Simulation summary

At the r²SCAN level, a neutral lead vacancy (V_Pb) in orthorhombic CaO₆Pb₂Pt [Cmmm, no. 65] (30 atoms per supercell) shows a mean density of states in a window of roughly ±0.4 eV centred on EF of 0.537 states/eV per atom. At the r²SCAN level, a (0 0 1)-oriented iron metagermanate clinopyroxene surface (7.5 Å slab) (remark: doubtful: the run may have ended in a false, metastable or unconverged electronic or spin state) shows a surface energy σ of 1.29 J/m2. At the HSE level, a lead-on-zinc substitution (Pb_Zn) in gahnite (zinc aluminate) (sublattice concentration 1/4) shows a lattice constant a of 8.246 Å, a mean dopant–neighbour distance over the 4 closest atoms of 2.195 Å and a ΔV_atom/V_atom of 6.269 %. At the GGA-PBEsol level, a thin (11-20)-oriented layer of Mg₂Pd₃Sb (roughly 9 angstroms thick, using the ordered phase's crystallographic axes) shows an electron work function of 4.16 eV. At the BEEF-vdW level, MgCu6Zn6 [P6/mmm] (remark: doubtful) shows a mean density of states in a window of roughly ±0.4 eV centred on EF of 0.296 states/eV per atom. At the HSE03 level, the (101) surface of SrYSe2F [P4/nmm] (7.8 Å film) shows a calculated VBM–CBM gap of 1.98 eV. At the optB88-vdW level, a (1 1 0)-oriented tetragonal BaScZn₂ surface [P4/mmm, no. 123] (5.0 Å slab) (remark: doubtful: it includes the strain energy of another functional's geometry) shows a surface energy σ of 0.97 J/m2. At the GGA-PBEsol level, orthorhombic N₂TiV₂W [Imm2, no. 44] shows a mean density of states in a window of roughly ±0.2 eV centred on EF of 0.818 states/eV per atom. According to HSE, a neutral gallium vacancy (V_Ga) in tetragonal BaGa₄Zn₃ [P4/mmm, no. 123] (32 atoms per supercell) has a mean density of states in a window of roughly ±0.4 eV centred on EF of 0.363 states/eV per atom. At the GGA-PBEsol level, the (0 0 1) face of monoclinic rubidium tetrabromoaurate(III) [P2₁/c, no. 14] (13.1 Å slab) shows a calculated VBM–CBM gap of 1.43 eV. At the HSE level, a lithium-on-copper substitution (Li_Cu) (site 5 of 5) in monoclinic AgCu₇ [P2/m, no. 10] (sublattice concentration 1/28) shows a mean density of states in a window of roughly ±0.4 eV centred on EF of 0.221 states/eV per atom. According to PET-OMAD-S (machine-learned potential), rhombohedral As₈Sc₃Y₅ [R-3m, no. 166] has an atomic volume of 22.3 Å^3/atom. According to r²SCANh, an indium-on-niobium substitution (In_Nb) in wolframite-type scandium orthoniobate (sublattice concentration 1/4) has a calculated largest eigenvalue gap in the neighborhood of the Fermi level of 3.001 eV, a calculated ε(lowest unoccupied) − ε(highest occupied) of 1.292 eV, a total spin moment ms of the cell of 2 μB and a highest spin moment of any atom of 0.797 μB. In the lab, undoped ScNbO4 (monoclinic wolframite-type, P2/c) shows a band gap of 4.8 eV (powder, UV-vis diffuse reflectance). According to r²SCAN, a (0 0 1)-oriented orthorhombic As₂HfNi surface [Pnma, no. 62] (6.5 Å slab) has an average nearest-neighbor distance ⟨dNN⟩ of 2.447 Å, a distance between the top and bottom atomic planes of the slab of 5.487 Å and a minimum distance between any two atoms of 2.350 Å. At the HSE level, a neutral S interstitial in La4Cu4O4SSe3 [P4mm] (32-atom cell) shows a calculated largest eigenvalue gap in the neighborhood of the Fermi level of 1.950 eV and a calculated ε(lowest unoccupied) − ε(highest occupied) of 1.950 eV. According to GGA-PBEsol, InAlGa3BP6 [Cm] has an average electron effective mass of 0.27 mₑ. According to HISS, monoclinic ClCs₂HO [P2₁/m, no. 11] has a calculated lowest direct bandgap of 6.011 eV. According to HISS, monoclinic cobalt trichloride [C2/m, no. 12] (remark: doubtful) has a mh* (harmonic average over directions) of 1.202 mₑ. According to HSE, a neutral native fluorine interstitial (Fᵢ) in monoclinic F₆MgO₂V₂ [C2, no. 5] (33 atoms per supercell) has a calculated ε(lowest unoccupied) − ε(highest occupied) of 0.851 eV, a total spin moment ms of the cell of 5 μB and a highest spin moment of any atom of 0.859 μB. According to r²SCAN, a silicon-on-gallium substitution (Si_Ga) (site 2 of 3) in triclinic Al₄Ga₃InP₈ [P1, no. 1] (sublattice concentration 1/6) has a lattice constant a of 3.931 Å, a unit cell dimension b of 8.653 Å, a length of lattice vector c of 10.28 Å, a mean dopant–neighbour distance over the 4 closest atoms of 2.279 Å and a ΔV_atom/V_atom of -0.815 %. According to GGA-PBEsol, a hafnium-on-yttrium substitution (Hf_Y) (14-fold site) in orthorhombic CTeY₃ [Cmcm, no. 63] (sublattice concentration 1/18) has a lattice constant a of 3.804 Å, a unit cell dimension b of 12.31 Å, a length of lattice vector c of 9.517 Å, a mean dopant–neighbour distance over the 2 closest atoms of 2.299 Å and a ΔV_atom/V_atom of -1.303 %. According to r²SCAN, a silicon-on-gallium substitution (Si_Ga) in tetragonal AlGa₄Ir [I4/mcm, no. 140] (sublattice concentration 1/16) has a lattice constant a of 6.402 Å, a length of lattice vector c of 9.639 Å, a mean dopant–neighbour distance over the 9 closest atoms of 2.724 Å and a ΔV_atom/V_atom of -0.836 %. At the GGA-PBEsol level, a thin (110)-oriented layer of LaNi₃Zn₂ (slab thickness of about 12 Å, indexed in the ordered cell, Ni atoms nearest the surface replaced with Pt) shows a mean density of states in a window of roughly ±0.2 eV centred on EF of 0.618 states/eV per atom. At the vdW-DF3-opt1 level, Hf substituting for Zr in Sc4ZrRh5 [P4/mmm] (1 in 4) shows a mean density of states in a window of roughly ±0.4 eV centred on EF of 0.582 states/eV per atom. According to r²SCAN, VRu2Zn [Fm-3m] has an atomic volume of 13.2 Å^3/atom. At the HISS level, a (1 0 0)-oriented tetragonal Ge₂PtZr₂ surface [P4/mbm, no. 127] (13.1 Å slab) shows a calculated VBM–CBM gap of 0.00 eV. According to GGA-PBEsol, the (11-20) surface of Y4SeS2 [R-3m] (9.6 Å film) has a mean density of states in a window of roughly ±0.2 eV centred on EF of 0.752 states/eV per atom. According to GGA-PBEsol, Sb substituting for Hg in CsLiHgTe2 [I-4m2] (1 in 5) has a calculated largest eigenvalue gap in the neighborhood of the Fermi level of 0.684 eV and a calculated ε(lowest unoccupied) − ε(highest occupied) of 0.000 eV. According to SevenNet-0 (machine-learned potential), a neutral Ba vacancy (13-fold site) in Ba3SnO [Imma] (30-atom cell, from the pure elements) has a formation energy E_f of 1.07 eV. According to HSE, an arsenic-on-bismuth substitution (As_Bi) in rhombohedral BiI₆InNa₂ [R3, no. 146] (sublattice concentration 1/4) has an energy of substitution of 1.51 eV. At the DFT-LDA level, CrAsTe [Pca21] shows an average electron effective mass of 0.35 mₑ. At the GGA-PBEsol level, a (1 0 0)-oriented monoclinic FrTe₂V surface [C2/c, no. 15] (11.3 Å slab) shows a magnetic moment of 0.37 μ_B/atom.